First-principles data

## WC-type TaN, -1.5% biaxial strain in the (0001) plane
LDA results
volume: 10.2 Å³ per atom
measured: unstrained TaN (P-6m2): volume 10.78 Å³/atom (diffraction)

## FeCoNi [P3m1, trigonal]
SevenNet-l3i5 (machine-learned potential) results
volume: 10.9 Å³ per atom

## TaSi2 [Fddd]
r²SCAN results
volume: 14.6 Å³ per atom
measured: TaSi2 (P6422): volume 14.47 Å³/atom (diffraction)

## RbW2O6 [Fm-3m, cubic]
PBEsol results
volume: 13.0 Å³ per atom

## CaTi2Ga2 [P4/nmm, tetragonal]
PBEsol results
volume: 20.3 Å³ per atom

## InGaS2 [R3m]
PBE+D3(BJ) results
volume: 23.7 Å³ per atom

## MoNbS3Se [P-6m2]
PBE+D3(BJ) results
volume: 18.6 Å³ per atom

## BiScO3 [R3c, rhombohedral]
PBEsol results
volume: 13.5 Å³ per atom
measured: BiScO3 (C2): volume 13.73 Å³/atom (diffraction)

## 3R-WS2 [R3m]
PET-OMat-S+D3(BJ) (machine-learned potential) results
volume: 17.6 Å³ per atom
measured: volume 17.74 Å³/atom (diffraction)

## Ru3Ir2Co [P-3m1, trigonal], -1.5% uniaxial strain along [0001]
PET-OMat-S (machine-learned potential) results
volume: 13.5 Å³ per atom

## Ga3CeO4 [Amm2, orthorhombic], at 15 GPa
PBE results
volume: 12.1 Å³ per atom

## CoNi3Si8 [C2/m], +2% biaxial strain in the (100) plane
CHGNet 0.3.0 (machine-learned potential) results
volume: 13.2 Å³ per atom

## Nb2Mo2CN3 [P2/m, monoclinic], -1% uniaxial strain along [010]
PBE results
volume: 10.4 Å³ per atom

## diamond-cubic Ge, at 1.5 GPa
Tersoff (force field) results
volume: 22.2 Å³ per atom
measured: Ge (Fd-3m) at ambient pressure: volume 22.63 Å³/atom (298 K, diffraction)

## Cu3Au-type MnPt3
PBEsol results
volume: 14.5 Å³ per atom
measured: volume 14.83 Å³/atom (diffraction)

## B2 ScRu, at 8 GPa
PBEsol results
volume: 15.2 Å³ per atom
measured: ScRu (Pm-3m) at ambient pressure: volume 16.43 Å³/atom (diffraction)

## Fe3Co10Pd [P3m1, trigonal]
PET-OMat-S (machine-learned potential) results
volume: 11.3 Å³ per atom

## ZrSiTe [P4/nmm, tetragonal], -2% uniaxial strain along [110]
PBE+D3(BJ) results
volume: 20.4 Å³ per atom
measured: unstrained ZrSiTe (P4/nmm): volume 21.58 Å³/atom (diffraction)

## GeSi3C6 [Cm, monoclinic]
r²SCAN results
volume: 9.8 Å³ per atom

## AlBN2 [Cm], +1% biaxial strain in the (001) plane
PET-OMat-S (machine-learned potential) results
volume: 9.0 Å³ per atom

## cubic perovskite LaCoO3
PBEsol results
volume: 10.9 Å³ per atom
measured: volume 11.15 Å³/atom (diffraction)

## NbSeTe [P-6m2, hexagonal]
rev-vdW-DF2 results
volume: 24.9 Å³ per atom

## CoNi3B2 [Fmm2, orthorhombic], -2% uniaxial strain along [001]
PBEsol results
volume: 8.4 Å³ per atom

## CaMg2AsBi [P3m1, trigonal]
r²SCAN results
volume: 26.7 Å³ per atom

## quartz (SiO2) [P3_121, trigonal]
PET-OMat-S+D3(BJ) (machine-learned potential) results
volume: 12.6 Å³ per atom
measured: volume 12.62 Å³/atom (diffraction)

## Mg2AlTaO6 [P4/mmm]
PBE results
volume: 11.4 Å³ per atom

## FeCoNi2 [Pmm2, orthorhombic]
EAM (force field) results
volume: 11.1 Å³ per atom

## Mo2Ru3 [R-3m, rhombohedral]
PET-OMat-S (machine-learned potential) results
volume: 14.6 Å³ per atom

## cubic perovskite CsCaBr3
PET-MAD-S 1.6 (machine-learned potential) results
volume: 37.2 Å³ per atom

## LuCrSn4 [Cmmm]
PBE results
volume: 24.5 Å³ per atom

## VNbC2 [Fd-3m]
PET-OMAD-S (machine-learned potential) results
volume: 9.9 Å³ per atom

## PdNi3GeSi [P3m1, trigonal]
r²SCAN results
volume: 12.0 Å³ per atom